DFT results

PBEsol predicts that a neutral Br vacancy in FrMnBr3 [P63/mmc] (30-atom cell) (remark: not the ground state) has a total spin magnetic moment of the cell of 29 Bohr magnetons and a largest atomic spin magnetic moment of 4.346 Bohr magnetons.
r2SCAN+rVV10 predicts that silicon substituting for phosphorus (Si_{P}) in RbKAuP [Ama2, No. 40] (1 in 8) has a total spin magnetic moment of the cell of 1 Bohr magnetons and a largest atomic spin magnetic moment of 0.163 Bohr magnetons.
HISS predicts that the (10-10) surface of Sr2MgS3 [P-3m1] (10.5 Å film) has an E_vac − E_CBM of 2.52 eV.
PBEsol predicts that Ga3SiCPN2 [Pm, No. 6] has an atomic volume of 12.9 Å³/atom.
r²SCAN predicts that the neutral lead vacancy (V_{Pb}) in Zr5Pb3Te [P63/mcm, No. 193] (36-atom cell) has a N(E) within ~0.4 eV of EF of 0.582 states/eV per atom.
HSE06 gives a (010)-oriented Pb4SSeTe2 surface [C2/m, No. 12] (4.4 Å film) an ionisation energy of 5.15 eV.
HSE06 predicts that the (10-10) surface of Sc3Pt2Ga3 [P-62m] (12.2 Å film) has a theoretical E_gap of 0.00 eV.
HISS predicts that a (110)-oriented ordered Ba0.5Ca0.5 surface [P4/nmm, No. 129] (9.9 Å film) has a N(E) within ~0.2 eV of EF of 1.189 states/eV per atom.
PET-OMAD-S (machine-learned potential) gives BaYAgSe3 [Cmcm] an atomic volume of 26.0 Å³/atom. In experiments on it, the volume is 26.36 Å³/atom (diffraction).
BLYP+SOC gives a (100)-oriented CrFe2Rh surface [I4/mmm, No. 139] (3.6 Å film) (remark: doubtful: it includes the strain energy of another functional's geometry) a surface formation energy of 2.06 J m-2.
r²SCAN gives BaCaPt2Ga2 [P-3m1, No. 164] a theoretical E_gap of 0.00 eV.
LC-ωPBE gives Sc7CoCl12 [R-3, No. 148] a theoretical largest gap near EF of 5.386 eV and a theoretical occupied-unoccupied gap of 5.386 eV.